Simulation summary

Sc<sub>3</sub>AlN (No. 221) / MS1 / volume per atom 17.4 Å³ per atom
LuPO<sub>4</sub> (lutetium phosphate) (No. 125) / PET-OMAD-S (machine-learned potential) / volume per atom 10.6 Å³ per atom; vs observed: LuPO4 (I41/amd): volume = 11.44 Å³/atom (298 K, diffraction)
Cd<sub>3</sub>Hg<sub>3</sub>SeTe<sub>5</sub> (No. 25) / DFT-PBEsol / volume per atom 33.3 Å³ per atom
ZrHf<sub>2</sub>SSe<sub>5</sub> (No. 156) / DFT-HSE06 / computed E<sub>g</sub> (direct) 1.760 eV
BaHfS3 (Cmmm) / DFT-HSE06 / a-axis lattice constant 6.909 Å / unit-cell parameter b 14.60 Å / lattice parameter c 4.964 Å / crystal density 5.465 g cm⁻³ / mean nearest-neighbor separation 2.639 Å
Al<sub>4</sub>SiC<sub>4</sub> (No. 186) / DFT-r2SCAN / minimum optical phonon frequency ω<sub>min</sub> at the Γ point (imaginary modes negative) 84.84 cm-1
NaO (sodium peroxide) (No. 194) / RPA@r²SCAN / enthalpy of formation -1.29 eV/atom; vs observed: Na2O2 (P-62m): formation enthalpy = -504.6 kJ/mol (298 K)
ScBa<sub>2</sub>TaO<sub>6</sub> (No. 38) / DFT-r2SCAN / Hill shear modulus 83.78 GPa / E<sub>VRH</sub> 208.2 GPa / Poisson's ratio ν<sub>H</sub> in the Hill approximation 0.243 / speed of sound (longitudinal, polycrystalline) 5.931 km/s / transverse acoustic velocity v<sub>T</sub> in polycrystalline form 3.456 km/s / elastic-constant Debye temperature T<sub>D</sub> 472.2 K
NaRb2TlF6 (R-3) / DFT-r2SCAN / enthalpy of formation -2.68 eV/atom
Ba<sub>2</sub>CuPdGe<sub>6</sub> (No. 38) / DFT-PBEsol / enthalpy of formation -0.53 eV/atom
Y4GaPS2 (No. 10) / r²SCAN+SOC / enthalpy of formation -1.81 eV/atom
WMoSi4 (P4/nmm) / PBEsol+DMFT / maximum dynamically screened moment of a d shell in the paramagnetic state 0.000 Bohr magnetons / largest instantaneous d-shell magnetic moment 1.663 Bohr magnetons / m*/m<sub>band</sub> 1.028
Y3PdAg2 (P4/mmm), at 1 GPa / r²SCAN+SOC / electronic DOS in a window of about ±0.2 eV centered on the Fermi energy 0.668 states/eV per atom
CsKPbF<sub>6</sub> (No. 156), -3% biaxial strain in the (0001) plane / OFR2 / computed band-gap energy 3.65 eV
Ni3Sn-type LaAl3 (P63/mmc) / DFT-PBEsol / ρ<sub>ab</sub> (phonon-limited, 300 K) 41.13 μΩ·cm / phonon-limited resistivity along the c axis at 300 K 13.92 μΩ·cm / λ<sub>e</sub>-ph 0.278 / electron mean free path at 300 K 9.774 nm
MgNiZn (Imma) / optB86b-vdW / computed band-gap energy 0.00 eV